DFT results

crystal	space group	system	theory	remark	result	measured
RbZn5	P6/mmm	-	PBEsol	without LO-TO splitting	highest-frequency Γ mode without LO–TO splitting 194 cm-1	-
Cu2HfP2	P-3m1	-	HSE03	-	softest optical mode frequency at q = 0 (negative if unstable) 106.0 cm-1	-
MoPt3	P4/mmm	-	MS-PBEl	-	mean atomic volume 14.9 A^3/atom	-
LaAuSi	P6_3/mmc	-	MACE-MPA-0 (machine-learned potential)	-	softest optical mode frequency at q = 0 (negative if unstable) 34.57 cm-1	-
magnesium tungstate	P2_1/c	-	HSE06	-	calculated band gap 6.67 eV	MgWO4 (P2/c): optical gap 4.17 eV (at an unstated temperature, by ultraviolet–visible spectroscopy, on a sample made by solid-state reaction)
KVCl3	P6_3/mmc	-	PBEsol	not the ground state	mean atomic volume 23.3 A^3/atom	-
Ag2HgSbTe4	I-42m	-	PBEsol	-	enthalpy of formation 0.01 eV/atom	-
Cd3SnSe4	I-42m	under uniaxial strain of -1% in the [100] direction	MACE-MPA-0 (machine-learned potential)	-	softest optical mode frequency at q = 0 (negative if unstable) 26.04 cm-1	-
CsTlSe	P4/nmm	-	PBEsol	-	softest optical mode frequency at q = 0 (negative if unstable) -26.29 cm-1	-
Ru2Ni	P-3m1	-	PET-OMat-S (machine-learned potential)	without LO-TO splitting	highest-frequency Γ mode without LO–TO splitting 240 cm-1	-
Ca3MgF8	Immm	-	HSE06	-	calculated minimum direct band gap 8.925 eV	-
Sc2S	P6_3mc	-	TASK	-	density of states within about 0.2 eV of the Fermi energy 0.879 states/eV per atom	-